[DFT (r2SCAN)] Mg1 Pb2 S3 [P3m1, no. 156]: mean atomic volume = 30.2 Å^3/atom
[HSEsol] HfTi5C3 [P31m]: mean atomic volume = 13.4 Å^3/atom
[EAM (force field)] cobalt aluminide (CoAl) [P6/mmm, no. 191]: mean atomic volume = 16.2 Å^3/atom
[DFT (PBEsol)] Mo1 Ni2 Zn1 [P4/mmm, no. 123]: mean atomic volume = 12.1 Å^3/atom
[DFT (PBEsol)] Ca4 Ru1 [Pm-3m, no. 221]: mean atomic volume = 33.1 Å^3/atom
[DFT (PBEsol)] Ca2Rh3Al [R-3m]: mean atomic volume = 17.4 Å^3/atom
[hybrid DFT (HSE06)] Ti3Pt4 [I4/mmm]: mean atomic volume = 15.8 Å^3/atom
[TM] ruthenium (Ru) [Cmcm, no. 63]: mean atomic volume = 13.5 Å^3/atom; vs expt.: Ru (P63/mmc): volume = 13.55 Å³/atom (diffraction)
[Hartree-Fock] strontium titanate (SrTiO3) [Imma, no. 74] (remark: doubtful): mean atomic volume = 11.9 Å^3/atom; vs expt.: SrTiO3 (Pm-3m): volume = 11.91 Å³/atom (diffraction)
[DFT (r2SCAN)] Al3 As3 In2 Sb2 [Imm2, no. 44]: mean atomic volume = 27.5 Å^3/atom
[rVV10] ZrW2O8 [C2/m] (remark: doubtful): mean atomic volume = 16.1 Å^3/atom; vs expt.: ZrW2O8 (P213): volume = 17.44 Å³/atom (diffraction)
[DFT (r2SCAN)] Al1 N1 Ti2 [P6_3/mmc, no. 194], +1% uniaxial strain parallel to [1-100]: mean atomic volume = 13.1 Å^3/atom
[PET-MAD-S 1.6 (machine-learned potential)] CsRbNaAlH6 [F-43m], -0.5% biaxial strain in the (001) plane: mean atomic volume = 15.0 Å^3/atom
[r2SCAN+rVV10] CsC8 [P6/mmm]: mean atomic volume = 14.1 Å^3/atom
[SCAN] Br1 La1 O2 Pb1 [I4mm, no. 107]: mean atomic volume = 21.9 Å^3/atom
[PET-MAD-S 1.6 (machine-learned potential)] Ru3 Ta4 W2 [P-3m1, no. 164]: mean atomic volume = 16.0 Å^3/atom
[PET-MAD-S 1.6 (machine-learned potential)] Cd1 K1 Na1 S2 Se2 Si1 [P1, no. 1]: mean atomic volume = 24.9 Å^3/atom
[DFT (PBEsol)] ZrTiOSe [P-6m2]: mean atomic volume = 14.2 Å^3/atom
[hybrid DFT (HSE06)] B19 WIr [Pmma]: mean atomic volume = 14.7 Å^3/atom; vs expt.: volume = 14.78 Å³/atom (diffraction)
[BEEF-vdW] selenium (Se) [C2/m, no. 12]: mean atomic volume = 36.2 Å^3/atom; vs expt.: Se (P21/c): volume = 30.28 Å³/atom (diffraction)
[PBEsol+D3] CrB-type calcium monosilicide [Cmcm, no. 63], -3% uniaxial strain parallel to [100]: mean atomic volume = 22.3 Å^3/atom; vs expt.: unstrained CaSi (Cmcm): volume = 24.22 Å³/atom (diffraction)
[HSE06+D3(BJ)] Se8 Sn3 Zr1 [R-3m, no. 166]: mean atomic volume = 25.0 Å^3/atom
[DFT (PBEsol)] HfZrZn2 [Fm-3m]: mean atomic volume = 17.6 Å^3/atom
[DFT (r2SCAN)] CdZn4Se4Te [R3m]: mean atomic volume = 25.0 Å^3/atom
[PET-OMAD-S (machine-learned potential)] Rb2SrCd2S4 [C2/m], +2% biaxial strain in the (001) plane: mean atomic volume = 28.7 Å^3/atom
[DFT (r2SCAN)] Al1 I1 O6 Ra1 [P312, no. 149]: mean atomic volume = 14.9 Å^3/atom
[hybrid DFT (HSE06)] TaNbN2 [Fmmm]: mean atomic volume = 12.6 Å^3/atom
[SevenNet-l3i5 (machine-learned potential)] Ag1 Ru1 [P3m1, no. 156]: mean atomic volume = 15.9 Å^3/atom
[DFT (PBEsol)] Au5 Ir2 [C2/m, no. 12]: mean atomic volume = 16.2 Å^3/atom
[DFT (PBEsol)] Al2 N3 Sc1 [P-6m2, no. 187]: mean atomic volume = 11.0 Å^3/atom
[mBEEF] Ca3CoC4 [C2/m]: mean atomic volume = 15.7 Å^3/atom
[revM06] hawleyite (cadmium sulfide): mean atomic volume = 25.7 Å^3/atom; vs expt.: volume = 24.81 Å³/atom (diffraction)